DFT results

1. hexagonal MoGe (P-6m2, #187): PET-OMAD-S (machine-learned potential) volume 15.5 Å³/atom
2. trigonal BAl<sub>2</sub>PAs<sub>2</sub> (P3m1, #156): SCAN (remark: doubtful: it includes the strain energy of another functional's geometry) formation energy -0.30 eV/atom
3. tetragonal AlBN<sub>2</sub> (P-4m2, #115): PBEsol mean lattice thermal conductivity at 300 K 117.4 W/(m K), lattice thermal conductivity across the c axis at 300 K 124.4 W/(m K), lattice thermal conductivity along the c axis at 300 K 103.5 W/(m K), mean lattice thermal conductivity at 300 K with a single isotope of each element 120.4 W/(m K)
4. luzonite-type InGa<sub>3</sub>P<sub>4</sub>: PBEsol electron effective mass 0.12 m_e
5. BaGaSiH (P3m1): LDA calculated band gap 0.40 eV
6. tetragonal KLiTe (P4/nmm, #129): LDA calculated band gap 2.57 eV
7. epsilon-ZrH2 (I4/mmm), at 16 GPa: r²SCAN resistivity times mean free path, ρλ (in the basal plane) 19.18 10⁻¹⁶ Ω m², resistivity times mean free path, ρλ (along c) 18.31 10⁻¹⁶ Ω m²
8. A15 V<sub>3</sub>Si (Pm-3n, #223), at 12 GPa: r²SCAN volume 12.1 Å³/atom [expt.: V3Si (Pm-3n) at ambient pressure: volume 13.30 Å³/atom (diffraction)]
9. MgZnO2 (R-3m), -1.5% biaxial strain in the (11-20) plane: rigid-ion Morse (force field) volume 9.1 Å³/atom
10. tetragonal TiMoC (I-4m2, #119): r²SCAN elastic constant C33 261.9 GPa, elastic constant C44 93.40 GPa, Drude plasma energy (mean over directions) 3.075 eV, Drude plasma energy (in the basal plane) 3.054 eV, Drude plasma energy (along c) 3.116 eV, resistivity times mean free path, ρλ (mean over directions) 16.65 10⁻¹⁶ Ω m²
11. hexagonal ZnTe (P6<sub>3</sub>mc, #186): PW91 (remark: doubtful: it includes the strain energy of another functional's geometry) energy relative to the zinc blende structure 6.87 meV/atom
12. T2-MgAl<sub>2</sub>C<sub>2</sub> (P-3m1, #164): GW (G₀W₀@LDA) calculated smallest direct gap 3.834 eV